crystal; space group; case; functional; remark; result; measured
MgCdCl₄; -; neutral chlorine vacancy (VCl) (next to 1 Cd and 2 Mg) in a sheet, cell size N_atoms = 24; HSE03; doubtful; electron affinity 4.28 eV; -
HfTi₇Si₈; Pm, No. 6; neutral silicon vacancy (VSi) (site 3 of 8), pure-element reservoirs, 32-atom supercell; r2SCAN; -; defect formation energy 2.62 eV; -
Ga₂Al₂SbAs₃ (11-20) surface; R3m, No. 160; 8.3 Å thick film; LDA; -; electron affinity 4.13 eV; -
Al₃In₂GaP₃As₃; Cm, No. 8; -; PBEsol; doubtful; "mean electronic relative permittivity 10.42; long-wavelength refractive index (mean over directions) 3.228"; -
ZnGeN2; R3m; (11-20) surface, 9.7 Å film; PBE; -; ionization energy 5.35 eV; -
Ge3Si3N8; Imm2; neutral Si vacancy (6-fold site), 28-atom cell; r2SCAN; doubtful: the cell, or its vacuum, may be too small for this result; "theoretical widest gap near the Fermi level 2.306 eV; theoretical gap between filled and empty levels 2.306 eV"; -
InGaPAs; Cm, No. 8; -; PET-OMat-S+D3(BJ) (machine-learned potential); -; volume 24.2 Å³/atom; -
SnGeS₄; I4₁/a, No. 88; -; PBE+D3(BJ); -; mean electron mass 0.20 m_e; -
TaNbP₂ (010) surface; Pc, No. 7; 4.7 Å thick film; PET-OMAD-S (machine-learned potential); -; surface energy 2.31 J/m2; -
AuCuSn₂; P-6m2, No. 187; -; PBE; -; volume 21.5 Å³/atom; -
Sc2TaNbN4O2; Amm2; -; r2SCAN+rVV10; doubtful: it includes the strain energy of another functional's geometry; energy of formation -2.06 eV/atom; -
GeSiO₄; P2, No. 3; -; PBEsol; -; volume 13.2 Å³/atom; -
Ta3MoS8; Cm; -; PET-OMAD-S (machine-learned potential); doubtful: it includes the strain energy of another functional's geometry; energy of formation -1.09 eV/atom; -
ZrN (zirconium nitride); P6₃/mmc, No. 194; (10-10) facet, 5.5 Å thick film; PBE; -; density of states within about 0.2 eV of the Fermi level 0.412 states/eV per atom; -
brannerite cadmium metavanadate; -; -; PBEsol; -; shortest distance between two atoms 1.681 Å; -
HfTi₂N₃; I4/mmm, No. 139; -; PBEsol; -; "lattice constant a 3.058 Å; lattice constant c 12.98 Å"; -
AlYO3; P3m1; (11-20) surface, 9.9 Å film; HSE06@PBE; -; ionization energy 5.90 eV; -
Mg₃Al₂O₆; R3m, No. 160; nitrogen at the oxygen position (NO) (site 1 of 6), 5.56% N-doped; PBEsol; -; "lattice constant a 3.146 Å; lattice constant c 40.63 Å; mean distance from the doped site to its 4 nearest neighbours 1.974 Å; change in volume per atom 0.815 %"; -
TaAs (tantalum arsenide); I4₁md, No. 109; (110) facet, 4.9 Å thick film; PET-OMat-S (machine-learned potential); -; surface energy 1.50 J/m2; -
Ni3Al4; C2/m; -; PBEsol; -; shortest distance between two atoms 2.377 Å; -
CuIn₄; Ccce, No. 68; -; PET-OMAD-S (machine-learned potential); -; "shear modulus (Hill average) 6.52 GPa; Young's modulus (Hill average) 18.76 GPa; Poisson's ratio (Hill average) 0.440; longitudinal speed of sound in a polycrystal 2.800 km/s; transverse speed of sound in a polycrystal 0.920 km/s; elastic Debye temperature 110.3 K"; -
ZnZrO₃ (zinc zirconate); C2/m, No. 12; -; PBEsol; -; energy of formation -2.65 eV/atom; -
Si₃CGe₂ (100) surface; I-4m2, No. 119; 5.4 Å thick film; PBE; doubtful: the cell's symmetry or starting geometry may have kept it from a lower structure; density of states within about 0.2 eV of the Fermi level 0.485 states/eV per atom; -
HfTaNbC3; Imm2; (010) surface, 4.5 Å film; r2SCAN; -; work function 3.11 eV; -
Pd; Fm-3m; (111) surface, 17.9 Å film; PBEsol; -; work function 5.37 eV; work function = 5.55 eV ((111) face)
NbP (niobium phosphide); I4₁md, No. 109; (110) facet, 7.0 Å thick film; TPSS; -; work function 3.80 eV; -
Mg₃NH₃; Pm-3m, No. 221; neutral magnesium vacancy (VMg), cell size N_atoms = 56; r2SCAN+D3(BJ); -; "theoretical widest gap near the Fermi level 3.194 eV; theoretical gap between filled and empty levels 0.000 eV"; -
Al₄GaAs₅; Cm, No. 8; -; PBEsol; -; mean electron mass 0.09 m_e; -
Al3As2Sb; P3m1; neutral Al-on-Sb antisite, 24-atom cell, from the pure elements; PBEsol; doubtful; defect formation energy 1.92 eV; -
AlN (aluminum nitride); F-43m, No. 216; (110) facet, 13.9 Å thick film; HSE06@PBE; -; electron affinity 2.58 eV; AlN (wurtzite, P63mc): electron affinity = 1.9 eV (298 K)
MoSSe; Cm, No. 8; two-dimensional crystal, layer count 1; HSE06@PBE; -; electron affinity 3.68 eV; -
rocksalt cadmium selenide (110) surface; -; 6.0 Å thick film; PBEsol; -; "mean distance to the nearest neighbour 2.763 Å; distance between the film's outermost nuclei 3.946 Å; shortest distance between two atoms 2.724 Å"; -